[TASK] Ca2Mg4PBi3 in P3m1, #156: computed Eg^dir = 2.192 eV
[DFT-PBEsol] FeSiO3 in C2/c, spins alternating (001) planes: volume per atom = 11 Å³/atom; vs observed: FeSiO3 (Pbca): volume = 10.94 Å³/atom (diffraction)
[DFT-PBEsol] SrPbNb2O6 in P4/mmm, #123: DOS within ~0.2 eV of EF = 0.313 states/eV per atom
[PET-OMAD-S (machine-learned potential)] Mg4ZnSb in R-3m, #166: isotropic shear modulus μ (Hill approximation) = 24.14 GPa, Hill-averaged Young's modulus = 60.41 GPa, elastic stiffness c11 = 67.16 GPa, elastic stiffness c12 = 27.93 GPa, elastic stiffness c13 = 23.86 GPa, elastic stiffness c33 = 79.19 GPa
[DFT-PBEsol] TaTe4 in P4/mcc: isotropic shear modulus μ (Hill approximation) = 20.74 GPa, Hill-averaged Young's modulus = 52.84 GPa, elastic stiffness c11 = 85.27 GPa, elastic stiffness c12 = 21.00 GPa, elastic stiffness c13 = 11.10 GPa, elastic stiffness c33 = 93.10 GPa
[rev-vdW-DF2] 2H-tungsten disulphide (remark: without LO-TO splitting): ω_max(Γ) = 431 cm⁻¹; vs observed: highest zone-centre phonon = 438 cm⁻¹ (at 300 K, by infrared reflectance, on a pressed pellet)
[SevenNet-0 (machine-learned potential)] ZrSi4Ge5 in Imm2, #44 (remark: without LO-TO splitting): ω_max(Γ) = 404 cm⁻¹
[DFT-PBEsol] spinel manganese gallate (remark: doubtful): hole effective mass (harmonic mean over directions) = 3.767 m_0
[DFT-PBEsol] lanthanum oxychloride, two-dimensional crystal: average nearest-neighbor distance = 2.608 Å, distance between the outermost atomic planes = 5.346 Å, a = 3.959 Å, ⟨d⟩ from the La site to its 4 NNs = 2.343 Å
[DFT-PBEsol] wurtzite aluminum arsenide in P6_3mc, #186: a = 4.008 Å, unit-cell parameter c = 6.588 Å, mass per unit volume = 3.692 g cm⁻³, average nearest-neighbor distance = 2.457 Å, min. Al–1NN distance = 2.457 Å, longest Al bond length in the first coordination shell = 2.467 Å; vs observed: AlAs (zincblende, F-43m): density = 3.76 g/cm³
[hybrid DFT (HSE06)] copper tungsten sulfide, two-dimensional crystal, uniaxially strained in-plane by +4%, normal to a shortest lattice vector, remaining dimensions unchanged: computed Eg^dir = 2.846 eV
[PET-MAD-S 1.6+D3(BJ) (machine-learned potential)] Hf4SSe6Te in Pm, #6: B0 = 32 GPa
[SevenNet-0 (machine-learned potential)] lithium cuprate in C2/c, #15: isotropic shear modulus μ (Hill approximation) = 24.55 GPa, Hill-averaged Young's modulus = 64.88 GPa, largest normal-mode wavenumber at the simulation cell's Brillouin-zone center = 547.4 cm⁻¹, configurational energy (Immm ordering taken as zero) = 116.3 meV/atom
[DFT (LDA)] graphite (carbon) in P6_3/mmc, #194: volume per atom = 9 Å³/atom; vs observed: volume = 8.82 Å³/atom (diffraction)
[vdW-DF] Mg2GeSiN4 in Pc (remark: doubtful: it includes the strain energy of another functional's geometry): formation energy from the elements = -1.0 eV atom⁻¹
[DFT-PBEsol] ZrHf2NbN4 in Cmmm, +2.4% uniaxial strain along [010]: volume per atom = 11 Å³/atom
[DFT (LDA)] Mo3Ag in P2/m, #10: a = 5.286 Å, b-axis length = 4.364 Å, unit-cell parameter c = 5.468 Å, mass per unit volume = 10.76 g cm⁻³, average nearest-neighbor distance = 2.595 Å, β (conventional cell) = 104.6 degrees
[DFT (r2SCAN)] LiAuSb in P4/nmm, #129, (100)-plane biaxial strain: -3%, cell clamped out of plane: average nearest-neighbor distance = 2.733 Å, min. Li–1NN distance = 2.729 Å, longest Li bond length in the first coordination shell = 3.254 Å
[DFT-PBEsol] Ba3TaTi2O9 in P4/mmm, #123, (001) in-plane biaxial strain of -2%: volume per atom = 13 Å³/atom
[MACE-MPA-0 (machine-learned potential)] Au2InSb in P21/m: volume per atom = 23 Å³/atom
[PET-OMat-S (machine-learned potential)] W2MnFe in P4/mmm: lowest zone-centre optic mode frequency (negative when imaginary) = 109.1 cm⁻¹
[PET-MAD-S 1.6 (machine-learned potential)] Cs2SBrF6 in Fm-3m, #225 (remark: without LO-TO splitting): ω_max(Γ) = 610 cm⁻¹
[DFT-PBE] CoNi4Si10 in R-3m, #166, +1.5% [0001] uniaxial strain, lateral dimensions fixed: DOS within ~0.4 eV of EF = 0.247 states/eV per atom, total energy per atom referenced to zero strain = 2.274 meV/atom, uniaxial normal stress (compression negative) = 3.729 GPa
[PBE0] PX-phase lead titanium oxide, (001) in-plane biaxial strain of +2.25%: computed energy gap = 4.2 eV
[EAM (force field)] Fe2Co3Pt3 in P-4m2, #115: volume per atom = 12 Å³/atom
[PET-OMAD-S (machine-learned potential)] Nb3VC3Si in P3m1, #156, uniaxial strain ∥ [1-100]: -2%: total energy per atom referenced to zero strain = 3.880 meV/atom, uniaxial normal stress (compression negative) = -5.346 GPa
[DFT-PBE] Pt3Cd4 in C2/m, on the lattice of Ni3Cd4: total density of states (TDOS) at EF = 0.359 states/eV per atom
[DFT-PBEsol] CoNiB in Ima2: magnetic moment per atom = 0.3 μB per atom
[PBE+D3(BJ)] tetradymite-type Sb2SeTe2 in R-3m: a = 4.192 Å, unit-cell parameter c = 29.22 Å, mass per unit volume = 6.470 g cm⁻³, average nearest-neighbor distance = 2.988 Å, min. Te–1NN distance = 2.986 Å, longest Te bond length in the first coordination shell = 2.986 Å; vs observed: a = 4.178, c = 29.896 Å (rhombohedral tetradymite, 300 K, hexagonal setting, powder XRD)
[DFT (r2SCAN)] TaSbBr, sheet (remark: doubtful): workfunction = 3.3 eV
[PET-MAD-S 1.6 (machine-learned potential)] Cs4PtPdF12 in R-3m, #166: formation energy from the elements = -2.4 eV atom⁻¹
[optB88-vdW] SnZnO2 in P4mm, #99: volume per atom = 17 Å³/atom